PbP (P-3m1)
functional: rev-vdW-DF2
cell volume per atom: 24.3 A^3/atom

zinc aluminate spinel, (111)-plane biaxial strain: +1.2%
functional: DFT (PBEsol)
cell volume per atom: 9.7 A^3/atom
measured: unstrained ZnAl2O4 (Fd-3m): volume = 9.46 Å³/atom (diffraction)

tungsten oxytribromide (WOBr3) (C2/m)
functional: r2SCAN+rVV10
cell volume per atom: 24.9 A^3/atom

Hf2TaTe6 (C2/m)
functional: r2SCAN+rVV10
cell volume per atom: 29.5 A^3/atom

B1-molybdenum mononitride (Fm-3m)
functional: MS1
cell volume per atom: 10.1 A^3/atom
measured: MoN (P63mc): volume = 10.01 Å³/atom (diffraction)

Al4Cu2W3 (C2/m)
functional: DFT (r2SCAN)
cell volume per atom: 14.3 A^3/atom

LiPd8 (I4/mmm)
functional: MACE-MPA-0 (machine-learned potential)
cell volume per atom: 15.3 A^3/atom

Ti4CoNi3 (P-1), P-1 order with 38% unlike pairs
functional: PET-OMat-S (machine-learned potential)
cell volume per atom: 13.6 A^3/atom

Al4Ag3InCo2 (Amm2)
functional: DFT (PBEsol)
cell volume per atom: 14.8 A^3/atom

Cu21Ir2Ni (P2/m)
functional: DFT (PBEsol)
cell volume per atom: 11.6 A^3/atom

HfMg3Se2Br6 (P21/c)
functional: PET-OMat-S (machine-learned potential)
cell volume per atom: 29.8 A^3/atom

Sn2TiIn3O6 (C2/m), C2/m-type order, 56% pairs of dissimilar atoms
functional: DFT (r2SCAN)
cell volume per atom: 15.0 A^3/atom